Computed values

LDA run on Y3In5N8 in Cmm2 finished: calculated density = 7.656 g/cm3, mean distance to the closest neighbouring atom = 2.312 Å, lattice parameter a = 6.657 Å, b-axis length = 9.471 Å, c-axis length = 6.556 Å, avg. NN distance at the In site (6 neighbors) = 2.337 Å
MACE-MPA-0 (machine-learned potential) run on 2H-CuAlO2 in P63/mmc finished: total energy with respect to the R3m structure = -414.4 meV atom⁻¹
PBEsol run on trigonal LuGdO₃ in P3m1 finished: enthalpy of formation = -3.65 eV per atom
revPBE run on FeB-type TiSi, +0.75% biaxial strain in the (001) plane finished: theoretical E_gap = 0.00 eV; vs expt.: unstrained TiSi (Pnma): band gap = 0 eV (metallic, no gap)
PBE run on ordered Zr₀.₅Ti₀.₅SeTe, 2D form, +3% biaxial strain in its plane finished: electron work function = 4.92 eV
r²SCAN+rVV10 run on TiReS2Te2 in P-6m2, at 1 GPa finished: electronic density of states near the Fermi level (within about 0.2 eV) = 0.570 states/eV per atom
r2SCAN run on trigonal ordered Mg₀.₂₅Zn₀.₇₅O in P3m1 finished: orientationally averaged effective hole mass (harmonic average) = 0.900 m_e
HSE06@PBE run on chalcopyrite AgAlTe₂ finished: theoretical E_gap = 1.86 eV; vs expt.: band gap = 2.27 eV (chalcopyrite, 300 K)
PBE run on monoclinic MgZn₂O₃ in Cm, -1% uniaxial strain along [010] finished: distance from zinc to the furthest atom in its first coordination sphere = 2.020 Å, average lateral strain = 0.346 %
GFN1-xTB (tight binding) run on Mo2CoS4 in C2/m, +1% biaxial strain in the (010) plane finished: mean atomic volume = 16.2 Å³/atom; vs expt.: unstrained Mo2CoS4 (C2/m): volume = 15.82 Å³/atom (diffraction)
HSE06@PBE run on W2Mo2S7Se in Pm, -0.8% biaxial strain in the (001) plane finished: theoretical direct band gap = 1.855 eV
PBEsol run on Pb2ZrTiO6 in P4mm (remark: without LO-TO splitting) finished: top zone-centre optical mode = 763 cm⁻¹
r2SCAN run on orthorhombic MnNi₂Zn in Pmmm finished: electronic density of states near the Fermi level (within about 0.2 eV) = 0.345 states/eV per atom, average electron speed at the Fermi level = 5.971 10⁵ m/s, near-EF spin polarization = 0.93 %, largest local spin magnetic moment μ_spin = 3.824 Bohr magnetons
vdW-DF-C09 run on CdI2-type PtSe₂, on the lattice of PtS2 (remark: doubtful: it relaxed to a cell whose proportions differ from the given one's by over 8%) finished: incompressibility = 186 GPa
PBEsol run on monoclinic Mg₆SeTe₅ in Cm finished: orientationally averaged effective hole mass (harmonic average) = 0.427 m_e, Hill-averaged shear modulus GH = 12.19 GPa, Hill Young's modulus EH = 33.04 GPa, Poisson's ratio νH in the Hill approximation = 0.355, aggregate compressional wave velocity VP = 3.820 km/s
r²SCAN+rVV10 run on willemite-II Si3N4 in I-43d finished: theoretical direct band gap = 4.888 eV; vs expt.: Si3N4 (cubic spinel, Fd-3m): band gap = 4.8 eV (powder, soft X-ray absorption and emission spectroscopy)